Computed values

Compound, Symmetry, Case, Functional, Result, experiment
Sc2InN3, I4/mmm, -, PET-OMAD-S (machine-learned potential), shear modulus (VRH average) 122.3 GPa; Young's modulus (Voigt–Reuss–Hill average) 302.4 GPa; elastic stiffness constant C11 381.7 GPa; elastic stiffness constant C12 80.83 GPa; elastic stiffness constant C13 120.3 GPa; elastic stiffness constant C33 312.7 GPa, -
VNb2N3, P-6m2, -, PBEsol, V/N 9.9 Å3/atom, -
hexagonal ReC₂, P6₃/mmc, -, PET-OMAD-S (machine-learned potential), formation energy per atom 1.26 eV/atom, -
antifluorite Na2Se, Fm-3m, at 0.5 GPa, PBEsol, B_0 28 GPa, -
hexagonal close-packed Re, -, -, PBE, V/N 14.9 Å3/atom, volume = 14.71 Å³/atom (diffraction)
hexagonal AgSrP, P6₃/mmc, -, PET-OMAD-S (machine-learned potential), shear modulus (VRH average) 39.18 GPa; Young's modulus (Voigt–Reuss–Hill average) 96.52 GPa; elastic stiffness constant C11 141.1 GPa; elastic stiffness constant C12 47.90 GPa; elastic stiffness constant C13 27.84 GPa; elastic stiffness constant C33 79.19 GPa, -
trigonal Mg₂LaGe₂, P3̄m1, -, PBE+D3(BJ), D(E) averaged from about 0.2 eV below to about 0.2 eV above E_F 0.538 states/eV per atom, -
fcc Pd, -, -, PBEsol, V/N 14.5 Å3/atom, volume = 14.71 Å³/atom (diffraction)
rock-salt BaTe, Fm3̄m, -0.75% axial strain in the [110] direction, MACE-MPA-0 (machine-learned potential), V/N 44.3 Å3/atom, unstrained BaTe (Fm-3m): volume = 42.62 Å³/atom (diffraction)
rutile-type RhO₂, -, -, PBEsol, ρ_0λ along c 11.81 10⁻¹⁶ Ω m², -
orthorhombic CaGe, Cmcm, -, PBEsol, "D(E) averaged from about 0.2 eV below to about 0.2 eV above E_F 0.439 states/eV per atom; isotropically averaged Drude plasma energy 3.240 eV; product of resistivity and electron mean free path, averaged over directions 24.41 10⁻¹⁶ Ω m²", -
trigonal MoNb₂, P3̄m1, -, PBEsol, B_0 211 GPa, -